## delta-TiN
PBE results
electronic density of states near the Fermi level (within about 0.2 eV): 0.423 states/eV per atom
avg. Fermi velocity vF: 7.045 10⁵ m/s
G_VRH: 186.2 GPa
modulus of elasticity (Hill average): 457.1 GPa
C11: 582.0 GPa
C12: 128.8 GPa
lab value: shear modulus = 173 GPa (Brillouin scattering), Young's modulus = 440 GPa, C11 = 625 GPa (cubic), C12 = 171 GPa (cubic)

## trigonal HfTaSe4 (P-3m1), +3.6% [11-20]/[0001] shear strain
rev-vdW-DF2 results
electronic density of states near the Fermi level (within about 0.2 eV): 0.398 states/eV per atom
total energy per atom referenced to zero strain: 1.517 meV atom⁻¹
stress in shear: 0.577 GPa

## orthorhombic Fe3NiB2 (Fmm2), +1.12% [001]/[100] shear strain
AM05 results
electronic density of states near the Fermi level (within about 0.2 eV): 0.741 states/eV per atom
spin polarisation in the vicinity of the Fermi level: -19.59 %
largest on-site spin moment: 2.002 μB

## tetragonal Ag3CuNi2Sn2 (P-4m2), +1.6% strain applied along the [100] axis
BLYP results
electronic density of states near the Fermi level (within about 0.2 eV): 0.446 states/eV per atom

## awaruite (FeNi3)
PBE results
electronic density of states near the Fermi level (within about 0.2 eV): 0.772 states/eV per atom
spin polarisation in the vicinity of the Fermi level: -60.19 %
G_VRH: 94.95 GPa
modulus of elasticity (Hill average): 244.9 GPa
C11: 275.1 GPa
C12: 153.4 GPa
lab value: C11 = 246 GPa (298 K), C12 = 148 GPa (298 K)

## orthorhombic ordered Sn0.5Ge0.5Te2 (Cmmm)
TPSS results
electronic density of states near the Fermi level (within about 0.2 eV): 0.860 states/eV per atom

## trigonal MoReS2Se2 (P3m1)
PBE+D3(BJ) results
electronic density of states near the Fermi level (within about 0.2 eV): 0.480 states/eV per atom

## Pt2GeSi (Pmn21), +1.5% biaxial strain in the (010) plane
AM05 results
electronic density of states near the Fermi level (within about 0.2 eV): 0.257 states/eV per atom

## hexagonal TaMoS4 (P-6m2), biaxial ε∥ = +2%, (0001) plane
PBE+D3(BJ) results
electronic density of states near the Fermi level (within about 0.2 eV): 0.400 states/eV per atom
total energy per atom referenced to zero strain: 11.13 meV atom⁻¹
average in-plane stress (σxx + σyy)/2 (tensile > 0): 5.045 GPa

## tetragonal YRu2Si2 (I4/mmm), pressure: 12 GPa
PBE results
electronic density of states near the Fermi level (within about 0.2 eV): 0.508 states/eV per atom

## diamond cubic Sn
LDA results
electronic density of states near the Fermi level (within about 0.2 eV): 0.029 states/eV per atom
G_VRH: 27.63 GPa
modulus of elasticity (Hill average): 68.96 GPa
C11: 72.09 GPa
C12: 32.34 GPa
C44: 34.46 GPa
lab value: C11 = 70 GPa (inelastic neutron scattering data), C12 = 29.3 GPa (gray tin), C44 = 36.2 GPa (semiconducting form); Sn (tetragonal, I41/amd): shear modulus = 18.4 GPa, Young's modulus = 54.3 GPa (polycrystal)

## rock-salt InP (Fm-3m)
PBE results
electronic density of states near the Fermi level (within about 0.2 eV): 0.556 states/eV per atom
avg. Fermi velocity vF: 7.052 10⁵ m/s
G_VRH: 35.34 GPa
modulus of elasticity (Hill average): 91.52 GPa
energy relative to zinc blende: 243.8 meV atom⁻¹
lab value: InP (zincblende, F-43m): shear modulus = 36.5 GPa (isotropic polycrystal average), Young's modulus = 93.8 GPa (isotropic polycrystal average)

## CrNbO4 (Cmmm), +1.5% uniaxial strain along [010]
PBE results
electronic density of states near the Fermi level (within about 0.2 eV): 0.166 states/eV per atom
spin polarisation in the vicinity of the Fermi level: 92.82 %
largest on-site spin moment: 2.327 μB
total energy per atom referenced to zero strain: 2.412 meV atom⁻¹
axial stress under uniaxial loading (tensile positive): 4.552 GPa

## hexagonal MgAuGa (P-62m), biaxial ε∥ = -2%, (11-20) plane
MS2 results
electronic density of states near the Fermi level (within about 0.2 eV): 0.282 states/eV per atom

## tetragonal Ba2FeNbO6 (P4/mmm)
PBE results
electronic density of states near the Fermi level (within about 0.2 eV): 0.253 states/eV per atom
spin polarisation in the vicinity of the Fermi level: -45.04 %
largest on-site spin moment: 3.318 μB

## VGe2Sb (R3m)
PBEsol results
electronic density of states near the Fermi level (within about 0.2 eV): 0.794 states/eV per atom
avg. Fermi velocity vF: 2.459 10⁵ m/s

## WSnO4 (P4/mmm), +2.4% biaxial strain in the (110) plane, other dimensions held
PBE results
electronic density of states near the Fermi level (within about 0.2 eV): 0.641 states/eV per atom
average in-plane stress (σxx + σyy)/2 (tensile > 0): 11.61 GPa

## Au2NiAg (F-43m), at 10 GPa
PBE results
remark: doubtful
electronic density of states near the Fermi level (within about 0.2 eV): 0.475 states/eV per atom

## trigonal W2ZrS6 (P3m1), biaxially strained by -1.5% in the (0001) plane, cell otherwise fixed
GFN1-xTB (tight binding) results
electronic density of states near the Fermi level (within about 0.2 eV): 0.138 states/eV per atom
total energy per atom referenced to zero strain: 5.759 meV atom⁻¹
average in-plane stress (σxx + σyy)/2 (tensile > 0): -3.500 GPa

## trigonal HfTiVN3 (P3m1), biaxial ε∥ = +0.8%, (10-10) plane
WC results
electronic density of states near the Fermi level (within about 0.2 eV): 0.501 states/eV per atom

## trigonal ordered ZrS0.5Se1.5 (P3m1), at the lattice parameters of Mo2SSe3
LDA results
electronic density of states near the Fermi level (within about 0.2 eV): 0.666 states/eV per atom

## tetragonal ZrCuSi2 (P4/nmm), biaxial ε∥ = -1%, (001) plane
LDA (VWN) results
electronic density of states near the Fermi level (within about 0.2 eV): 0.403 states/eV per atom

## rhombohedral Ti4C3N (R-3m), biaxially strained by -2.25% in the (0001) plane, cell otherwise fixed
PBE results
electronic density of states near the Fermi level (within about 0.2 eV): 0.218 states/eV per atom
total energy per atom referenced to zero strain: 21.74 meV atom⁻¹
average in-plane stress (σxx + σyy)/2 (tensile > 0): -15.92 GPa

## tetragonal Cu2CoMnO4 (I-4m2)
PBE results
electronic density of states near the Fermi level (within about 0.2 eV): 0.399 states/eV per atom
spin polarisation in the vicinity of the Fermi level: 44.54 %
largest on-site spin moment: 3.452 μB